Computed values

Within r²SCAN, Be1 Si1 Y2 Zn2 in P3m1 is found to have an enthalpy of formation of -0.5 eV per atom.
Within GGA-PBE, tetragonal CoSe in P4/nmm is found to have an enthalpy of formation of -0.3 eV per atom. As measured, CoSe (P63/mmc) has a formation enthalpy of -14.6 kcal/mol (298 K).
Within r²SCAN, Ca2AuAs in Fm-3m is found to have an enthalpy of formation of -1.1 eV per atom.
Hg2 O4 W1 in P2/c was studied in r²SCAN, where its enthalpy of formation equals -1.4 eV per atom. Experiment gives Hg2 O4 W1 (phase not stated) a formation enthalpy of -958 kJ/mol, or -1.42 eV/atom (298 K).
Within GGA-PBE, ThPtBi in F-43m is found to have an enthalpy of formation of -0.8 eV per atom.
Cs1 S6 Th2 in Immm was studied in r2SCAN+rVV10, where its enthalpy of formation equals -1.8 eV per atom.
Within HSE, Ba2 O6 Pb1 W1 in R$\bar{3}$ is found to have an enthalpy of formation of -2.3 eV per atom.
Within r²SCAN, cubic perovskite CsCaF3 in Pm-3m is found to have an enthalpy of formation of -3.7 eV per atom.
Within r2SCAN+rVV10, Au1 Br1 Tl2 in I4/mcm is found to have an enthalpy of formation of -0.3 eV per atom.
Cl6 Cs2 K1 Y1 in Fm$\bar{3}$m was studied in r2SCAN+rVV10, where its enthalpy of formation equals -2.5 eV per atom.
Within r²SCAN, Au2 Ca1 in Imma is found to have an enthalpy of formation of -0.8 eV per atom.
Within DFT-LDA, Br1 Ca2 H2 in P$\bar{3}$m1 is found to have an enthalpy of formation of -1.1 eV per atom.
LiLuI3 in P6322 was studied in r2SCAN+rVV10, where its enthalpy of formation equals -1.3 eV per atom.
Pb1 Pd5 Si1 in P4/mmm was studied in r²SCAN, where its enthalpy of formation equals -0.5 eV per atom.
Si3 Th2 Y3 in P6$_{3}$/mcm was studied in r²SCAN, where its enthalpy of formation equals -0.7 eV per atom.
Within r²SCAN, Sr1 Tl4 in I4/mmm is found to have an enthalpy of formation of -0.2 eV per atom.
SeOCl2 in Pmn21 was studied in r²SCAN, where its enthalpy of formation equals -0.5 eV per atom.
Tl2TiO3 in Pnma was studied in r2SCAN+rVV10, where its enthalpy of formation equals -2.1 eV per atom.
Within r²SCAN, Cl3 Ge1 Rb1 in Pna2$_{1}$ is found to have an enthalpy of formation of -1.5 eV per atom.
Ba1 K3 Mg1 Pt1 in P4/nmm was studied in r²SCAN, where its enthalpy of formation equals -0.4 eV per atom.
Within r²SCAN, As9 Mg2 Si4 Zn3 in C2 is found to have an enthalpy of formation of -0.3 eV per atom.
Within r²SCAN, Gd1 H2 Rh1 Sn1 in P6$_{3}$/mmc is found to have an enthalpy of formation of -0.6 eV per atom.
Ga2 Sn4 Sr1 in Cm was studied in HSE, where its enthalpy of formation equals -0.2 eV per atom.
Within r²SCAN, Ba2 Bi1 In1 O6 in Fm$\bar{3}$m is found to have an enthalpy of formation of -2.1 eV per atom.
Within r2SCAN+rVV10, Ba1 Hg5 Te1 in P4/nmm is found to have an enthalpy of formation of -0.5 eV per atom.
Cl2 Si1 in Cmcm was studied in r2SCAN+rVV10, where its enthalpy of formation equals -1.2 eV per atom.
NaOH·H$_{2}$O in Pc was studied in rev-vdW-DF2, where its enthalpy of formation equals -1.2 eV per atom. Experiment gives NaOH(H2O) (Pbca) a formation enthalpy of -732.7 kJ/mol (298 K).
Within GGA-PBE, Hf1 Ir2 in P6$_{3}$/mmc is found to have an enthalpy of formation of -0.7 eV per atom.
Within r2SCAN+D4, Ga3(NH3)2Cl7 in P1 is found to have an enthalpy of formation of -1.0 eV per atom.
Al1 Br1 I2 in C2/m was studied in r2SCAN+D4, where its enthalpy of formation equals -0.9 eV per atom.
In1 Mg1 Pd1 in Pnma was studied in r²SCAN, where its enthalpy of formation equals -0.5 eV per atom.
rhombohedral YOF was studied in r2SCAN+D4, where its enthalpy of formation equals -4.3 eV per atom. In experiments on it, the formation enthalpy is -1235 kJ/mol (powder, 298 K, oxide melt drop solution calorimetry).